At the MACE-MPA-0+D3(BJ) (machine-learned potential) level, CF5NS2 (P-1) (at 3 GPa) (remark: without LO-TO splitting) shows a top optical phonon of 1905 cm-1. At the DFT (LDA) level, NiAs-type niobium monosulfide ((10-10) in-plane biaxial strain of +3%, no out-of-plane cell relaxation) (remark: without LO-TO splitting) shows a top optical phonon of 355 cm-1. According to DFT (r2SCAN), tetragonal SrC2 (I4/mmm) (+2.4% biaxial strain in the (110) plane) has a volume of 19.9 Å³/atom. Measurements on unstrained SrC2 (I4/mmm) find a volume of 19.09 Å³/atom (diffraction). According to DFT (r2SCAN), ordered Sc0.5Al0.5N (R3m) (at 12 GPa) has a lowest optical phonon at the zone centre (negative if imaginary) of 159.3 cm⁻¹, a mean lattice thermal conductivity at 300 K of 86.62 W/(m K), a lattice thermal conductivity across the c axis at 300 K of 105.2 W/(m K), a lattice thermal conductivity along the c axis at 300 K of 49.42 W/(m K) and a mean lattice thermal conductivity at 300 K with a single isotope of each element of 86.69 W/(m K). According to r2SCAN+SOC, La3P2Te (Immm) has a volume of 29.9 Å³/atom. According to DFT (r2SCAN), Ca4N2ClI (R-3m) has a lowest optical phonon at the zone centre (negative if imaginary) of 64.52 cm⁻¹. At the hybrid DFT (HSE06) level, AuNO3 (R-3c) shows a calculated band gap of 1.63 eV. At the hybrid DFT (HSE06) level, MgIn2SnAs4 (I-42m) (+0.5% (001) biaxial strain) shows a calculated smallest direct gap of 0.793 eV, an energy relative to the unstrained cell of 0.326 meV/atom and a mean in-plane stress, positive in tension of 0.370 GPa.